Computed values

[r²SCAN] rhombohedral AlCr2LuO6 (space group R3), on the lattice of ScCr2AlO6: magnetic moment = 0.6 μB per atom
[r²SCAN] orthorhombic AsGaIn2P2 (space group Immm), at 15 GPa: density of states within about 0.2 eV of the Fermi level = 0.426 states/eV per atom
[HSE06] rhombohedral BiFeO3 (space group R3c), +5.4% shear strain between [0001] and [11-20]: theoretical smallest direct gap = 3.594 eV, largest spin moment on one atom = 4.051 μB, energy relative to the unstrained cell = 3.267 meV/atom, shear stress = 1.500 GPa; vs experiment: unstrained BiFeO3 (perovskite, R3c): ordered moment 3.7 μB (for Fe, neutron diffraction)
[PET-OMAD-S (machine-learned potential)] tetragonal Mg4SeTe4Zn (space group I-4m2): bulk modulus = 39 GPa
[PBEsol] tetragonal CuS2Sr (space group P4/mmm) (remark: without LO-TO splitting): highest zone-center phonon = 313 cm⁻¹
[PBEsol] TiMoGe (space group Pnma), at 7.5 GPa: theoretical band gap = 0.0 eV
[PBEsol] tetragonal As2SiSn (space group I-42d): volume = 23 Å³ per atom
[Tersoff (force field)] tetragonal Ge7Si (space group P-4m2), -1.6% biaxial strain in the (001) plane: volume = 22 Å³ per atom
[LDA] γ-glycine (C2H5NO2) (space group P31), at 2 GPa: theoretical smallest direct gap = 5.095 eV; vs experiment: C2H5NO2 (P31) at ambient pressure: optical gap 4.86 eV (UV-vis transmission)
[HSE06] rhombohedral CsF6I (space group R-3m): theoretical band gap = 5.2 eV
[r²SCAN] tetragonal Mn3Nb2Ti (space group P4/mmm): density of states within about 0.2 eV of the Fermi level = 0.529 states/eV per atom, spin polarisation near the Fermi level = -47.28 %, largest spin moment on one atom = 0.517 μB
[vdW-DF2] Ta3CrAl2C2 (space group P3m1): density of states within about 0.2 eV of the Fermi level = 0.393 states/eV per atom
[HSE06] trigonal F6MgSrZn (space group P312), -1% biaxial strain in the (0001) plane: strain normal to the (0001) plane = 1.251 %
[v2-sregTM] cubic CuS4Zn3 (space group P-43m): density of states within about 0.2 eV of the Fermi level = 0.631 states/eV per atom
[GFN1-xTB (tight binding)] SnGe3Si6 (space group Imm2), +2.25% shear strain between [001] and [010]: energy relative to the unstrained cell = 1.527 meV/atom, shear stress = 0.930 GPa
[LDA] Ni3C (space group P6322): density of states within about 0.2 eV of the Fermi level = 0.625 states/eV per atom
[PBEsol] rhombohedral MgPb2S5Sn2 (space group R3m), at 2 GPa: density of states within about 0.2 eV of the Fermi level = 0.032 states/eV per atom
[r²SCAN] tetragonal Eu2HgSeTe2 (space group I4/mmm): formation energy = -1.3 eV per atom
[WC] alpha-cristobalite GeO2 (space group P4_12_12): volume = 15 Å³ per atom; vs experiment: GeO2 (P42/mnm): volume 9.21 Å³/atom (diffraction)
[PBEsol] orthorhombic AgI3Pb (space group Cmcm): volume = 35 Å³ per atom
[LDA] TaMo2Se2Te4 (space group P3m1): formation energy = -0.5 eV per atom
[r²SCAN] monoclinic C5Ge7Pb4 (space group Pm), at 10 GPa: volume = 17 Å³ per atom
[PBEsol] orthorhombic AgCu2GaS4 (space group Pmn2_1), -3% uniaxial strain along [001], other dimensions held: density of states within about 0.4 eV of the Fermi level = 0.627 states/eV per atom, energy relative to the unstrained cell = 8.072 meV/atom, uniaxial stress, positive in tension = -4.617 GPa
[MACE-MPA-0 (machine-learned potential)] trigonal Co6NiTa2V2 (space group P3m1), -4.5% biaxial strain in the (0001) plane, other dimensions held: energy relative to the unstrained cell = 94.80 meV/atom, mean in-plane stress, positive in tension = -29.88 GPa
[optB88-vdW] orthorhombic BaFeP2Pd (space group F222), on the lattice of BaFeNiP2: density of states within about 0.4 eV of the Fermi level = 0.745 states/eV per atom
[PBEsol] monoclinic Ca2MnO6Sb (space group C2/m) (remark: not the ground state): volume = 12 Å³ per atom
[SevenNet-0 (machine-learned potential)] tetragonal CInSc2Y (space group P4/mmm): formation energy = -0.7 eV per atom
[mTASK] trigonal Mg6S2SeTe3 (space group P3m1): hole mass (harmonic mean over directions) = 0.622 m_e
[GLLB-SC] baddeleyite O2Ti (remark: doubtful): electron effective mass = 2.55 electron masses; vs experiment: O2Ti (anatase, I41/amd): electron mass 1 m_e (approximate)
[BEEF-vdW] monoclinic C3Nb5TaTe6 (space group Cm), on the lattice of TaNb5C3Se6: density of states within about 0.4 eV of the Fermi level = 0.405 states/eV per atom
[r²SCAN] tetragonal Pd2PtSn (space group P4/mmm): volume = 16 Å³ per atom
[SevenNet-l3i5 (machine-learned potential)] tetragonal CuPd5 (space group P4/mmm): formation energy = -0.1 eV per atom